DFT results

According to GGA-PBE, orthorhombic Nb2TaGe6 (#21) has a mean Nb–neighbor distance (10 nearest neighbors) of 2.812 angstrom.
At the revPBE level, monoclinic TiHfSi8C10 (#8) shows a harmonic average of the effective mass of holes over crystal directions of 0.801 m_0.
At the MACE-MPA-0 (machine-learned potential) level, a neutral S vacancy (V_S) (site 4 of 4) in monoclinic SnPb4S4Te (#8) (30-atom simulation cell, with respect to the elemental phases) shows an E_f of 1.6 eV.
At the GGA-PBEsol level, a neutral Li vacancy in Li2VAlO4 (Pmmn) (32-atom cell) shows a mean outward relaxation of the nearest neighbours around the defect of 0.083 angstrom and a largest displacement of a host atom of 0.151 angstrom.
At the PW91 level, a (11-20)-oriented surface of hexagonal molybdenum phosphide (9.6 Å thin film) shows a workfunction of 4.6 eV.
At the AM05 level, orthorhombic VTaTi2ZrN5 (#44) shows a DOS near E_F (about ±0.4 eV) of 0.513 states/eV per atom and a max. atomic spin moment m_s of 0.000 μ_B.
According to GGA-PBEsol, a neutral Ga-on-Al antisite (Ga_Al) in monoclinic Al2Ga3As2Sb3 (#8) (30-atom host supercell) has a mean outward relaxation of the nearest neighbours around the defect of -0.012 angstrom and a largest displacement of a host atom of 0.017 angstrom.
According to SCAN, the (11-20) surface of MgZnSSe (P3m1) (10.1 Å film) (remark: doubtful: it includes the strain energy of another functional's geometry) has a surface energy σ of 0.5 J m-2.
According to GGA-PBE, orthorhombic PZT 50/50 (#25) has a low-frequency dielectric constant of 145. Measurements on PbZr0.5Ti0.5O3 (alloy) find a static permittivity of 1800.
According to vdW-DF, Co substituting for Au in Au (Fm-3m) (1 in 27) (remark: doubtful: it includes the strain energy of another functional's geometry) has a substitutional energy of 0.9 eV.
According to GGA-PBE, a (11-20)-oriented surface of hexagonal PbTaS2 (#194) (5.1 Å thin film) has a surface energy σ of 1.0 J m-2.
At the r²SCAN level, a neutral Ge-on-W antisite (Ge_W) (next to 2 Ge and 8 Si) in monoclinic W2NbGeSi5 (#8) (27-atom host supercell) shows a DOS near E_F (about ±0.4 eV) of 0.230 states/eV per atom.
According to MACE-MPA-0 (machine-learned potential), a neutral Cd vacancy (V_Cd) (site 1 of 6) in monoclinic Cd3SSe2 (#8) (36-atom simulation cell, with respect to the elemental phases) has an E_f of 2.1 eV.
At the GGA-PBE level, a (11-20)-oriented surface of rhombohedral MgS2 (#166) (10.0 Å thin film) shows a surface energy σ of 0.6 J m-2.
At the GGA-PBE level, brookite (titanium dioxide) shows a unit cell dimension a of 5.173 angstrom, a b-axis lattice constant of 9.262 angstrom, a c of 5.506 angstrom, a mass density of 4.021 g/cm3, a mean nearest-neighbour (NN) spacing of 1.885 angstrom and a minimum distance between any two atoms of 1.862 angstrom. When it is measured, a = 5.138 Å (single crystal, 298 K, single-crystal X-ray diffraction, on the paper's own axes) and the density is 4.14 g/cm³ (brookite, specific gravity of mineral).
According to RPBE, triclinic HfSnSi2O8 (#2) has a theoretical band-gap energy of 2.7 eV.
According to PBE0@PBE, a sheet of GaBi2SbTe6 has an E_vac − E_VBM of 5.6 eV.
According to GGA-PBE, the (111) surface of L12 ScIr3 (Pm-3m) (11.2 Å film) has a workfunction of 4.5 eV.
At the GGA-PBEsol level, a (100)-oriented surface of tetragonal lithium thiophosphate (#121) (11.1 Å thin film) shows an E_vac − E_VBM of 5.7 eV.
At the PBE0@PBE level, a 2D form of monoclinic BiSbTe3 (#10) (1 ML) shows a theoretical minimum vertical band gap of 1.967 eV.
According to r²SCAN, a (11-20)-oriented surface of rhombohedral Cd4CsP3 (#166) (8.7 Å thin film) has a theoretical band-gap energy of 0.9 eV.
According to r²SCAN, a (100) surface slab of FeMgF4 (film thickness ca. 10 Å, Miller indices {110} in the underlying tetragonal lattice, H substitution at the outermost F positions) has a CBM depth below vacuum of 4.6 eV.
At the rev-vdW-DF2 level, a sheet of ScGe2SbSe5 (P3m1) (1 layer) shows a harmonic average of the effective mass of holes over crystal directions of 0.281 m_0.
At the GGA-PBE level, a (0001)-oriented surface of hexagonal gadolinium oxide (#164) (11.9 Å thin film) shows a mean nearest-neighbour (NN) spacing of 2.327 angstrom, a distance between the top and bottom atomic planes of the slab of 10.24 angstrom and a minimum distance between any two atoms of 2.252 angstrom.
At the PET-OMAD-S (machine-learned potential) level, orthorhombic Sn8AuPd (#21) shows an atomic volume of 24 A^3/atom.
At the PET-OMat-S (machine-learned potential) level, a neutral As vacancy (V_As) (site 3 of 4) in monoclinic In5NAs4 (#8) (30-atom simulation cell, with respect to the elemental phases) shows an E_f of 1.8 eV.
According to MACE-MPA-0 (machine-learned potential), a neutral Cd vacancy in CdO (Imm2) (under -1% of biaxial strain in the (110) plane, 32-atom cell, O-rich) has an E_f of 2.0 eV.
According to WC, fcc nickel has a net spin moment of 0.6 Bohr magnetons per atom. In experiments on it, the saturation moment per atom is 0.6 μB (bulk value).
At the DFT-LDA level, the (010) surface of Cd2SnO4 (Pbam) (5.0 Å film) (remark: doubtful: it includes the strain energy of another functional's geometry) shows a surface energy σ of 1.1 J m-2.
At the GGA-PBE level, a neutral In vacancy (V_In) (site 4 of 4) in rhombohedral In4PAs3 (#160) (32-atom host supercell) (remark: doubtful) shows a net spin magnetization integrated over the cell of 0.278 μ_B and a max. atomic spin moment m_s of 0.047 μ_B.
According to PBE0, monoclinic Al3Mg6BS12 (#6) has a theoretical band-gap energy of 4.6 eV.
At the AM05 level, the neutral B interstitial (B_i) in tetragonal zirconium silicon telluride (#129) (24-atom simulation cell, with respect to the elemental phases) (remark: doubtful: it includes the strain energy of another functional's geometry) shows an E_f of 2.0 eV.